DFT results

1. ZnMnNb in P-62m: r2SCAN meta-GGA magnetic moment 0.71 μB/atom
2. VTiCl6 in Fdd2: DFT (PBE) formation energy -1.49 eV/atom
3. BiN9 in P-1: r2SCAN+rVV10 magnetic moment 0.00 μB/atom
4. CaFeSiO4 in Pnma: r2SCAN+U largest atomic moment 3.52 μB, magnetisation 0.00 T, lead of parallel spins over the best other order -0.7 meV per magnetic atom
5. Li6NI2Cl in Fm-3m: r2SCAN meta-GGA density 3.08 g/cm³, energy above competing phases 18 meV/atom, cohesive energy 2.96 eV/atom
6. defect chalcopyrite CdAl2Se4 in I-4: HSE06 hybrid DFT calculated band gap 3.06 eV [experiment: band gap 3.08 eV (13 K, optical energy gap)]
7. GaV3B4 in P-6m2: DFT (PBE) formation energy -0.68 eV/atom
8. PbAu2S2 in P21/c: r2SCAN+rVV10 magnetic moment 0.00 μB/atom
9. MgBiF6 in R-3: r2SCAN meta-GGA density 5.06 g/cm³, cohesive energy 3.92 eV/atom
10. ZrCuRbS3 in Cmcm: r2SCAN meta-GGA formation energy -1.49 eV/atom
11. Rh2PdMn3Te3 in Imm2: r2SCAN meta-GGA largest atomic moment 4.19 μB, magnetisation 0.86 T, size of the spin polarisation at Fermi level 66 %, lead of parallel spins over the best other order 63 meV per magnetic atom
12. LiTaO2 in P63/mmc: r2SCAN meta-GGA static dielectric constant 14.1
13. Sr2NbMoO6 in P21/c: r2SCAN meta-GGA density 5.89 g/cm³, energy above competing phases 1 meV/atom, cohesive energy 6.19 eV/atom
14. Ra4Sr2Bi2O11 in I4/mmm: r2SCAN meta-GGA magnetic moment 0.00 μB/atom
15. MgCoO2 in Fd-3m: r2SCAN+U volume 9.5 Å³/atom
16. tetragonal CoLa2O4 in I4/mmm: r2SCAN+U magnetic moment 0.00 μB/atom
17. cubic double perovskite ReZnBa2O6: r2SCAN meta-GGA magnetic moment 0.10 μB/atom [experiment: net moment 0.024 μB/atom (roughly, the net moment of a canted ferromagnet, at 2 K, by SQUID magnetometry, on a polycrystal)]
18. Rb2CO3 in P21/c: r2SCAN meta-GGA volume 18.0 Å³/atom [experiment: volume 17.97 Å³/atom (diffraction)]
19. Ba3NbSb5 in P63/mcm: r2SCAN meta-GGA volume 33.0 Å³/atom
20. SnPtIrLaGe in P4/nmm: DFT (PBE) magnetic moment 0.00 μB/atom
21. V2BeO4 in Fd-3m: DFT (PBE) magnetic moment 0.00 μB/atom
22. HfSi in Pm-3m: r2SCAN meta-GGA volume 17.5 Å³/atom [experiment: HfSi (Pnma): volume 16.97 Å³/atom (diffraction)]
23. kermesite (Sb2OS2) in P-1: DFT (PBE) calculated band gap 1.29 eV
24. Cs2SbBrCl5 in I41/amd: HSEsol calculated least direct gap 0.73 eV, density 3.70 g/cm³, energy above competing phases 2 meV/atom
25. CaSrNH in F-43m: DFT (PBE) formation energy -0.68 eV/atom
26. SrC2-II in C2/c: HSE06 hybrid DFT calculated least direct gap 3.83 eV
27. Hg2TeI2 in Cc: HSE06 hybrid DFT volume 41.7 Å³/atom
28. HgMgYLu in F-43m: r2SCAN meta-GGA bulk modulus 61 GPa
29. BaCsP7 in P21/m: r2SCAN+rVV10 calculated band gap 1.76 eV
30. RbCoFeF7 in P4mm: r2SCAN meta-GGA magnetic moment 0.00 μB/atom
31. BiGeTaO6 in C2: r2SCAN+rVV10 volume 11.7 Å³/atom
32. LiCoP2O7 in P21, element: Li: r2SCAN+U energy above rivals once emptied of Li 127 meV per atom